[LDA (VWN)] Pd9In2Sn [P-3m1, trigonal] (remark: doubtful): density of states within about 0.4 eV of the Fermi level = 0.597 states/eV per atom
[HSE06@PBE] Sb2SeTe2, 2D sheet, +0.5% uniaxial strain along a shortest lattice vector: calculated smallest direct gap = 1.178 eV
[PBE] CoAg2Al2 [R-3m, rhombohedral], no spin: lattice constant a = 2.864 Å, lattice constant c = 32.16 Å, density = 7.166 g/cm³, mean distance to the nearest neighbour = 2.603 Å
[LDA] SrTiO3 (STO) [Amm2, orthorhombic], +0.8% uniaxial strain along [100] (remark: doubtful: the cell may not be fully relaxed): mean electronic relative permittivity = 6.284 [lab value: unstrained SrTiO3 (cubic perovskite, Pm-3m): electronic permittivity 5.1 (single crystal, ellipsometry)]
[rigid-ion Morse (force field)] Li2O (lithia) [Fm-3m, cubic], +1.6% biaxial strain in the (111) plane, other dimensions held: energy relative to the unstrained cell = 3.666 meV/atom, mean in-plane stress, positive in tension = 4.266 GPa
[PBE+D3(BJ)] WO3 (tungsten(VI) oxide) [Cmcm, orthorhombic] (remark: without LO-TO splitting): highest zone-center phonon frequency = 1010 cm⁻¹
[r²SCAN+rVV10] Ba3HfTi2O9 [P4mm]: formation energy = -3.56 eV per atom
[rev-vdW-DF2] GaBN2 [P3m1, trigonal] (remark: doubtful): hole mass (harmonic mean over directions) = 0.527 m_e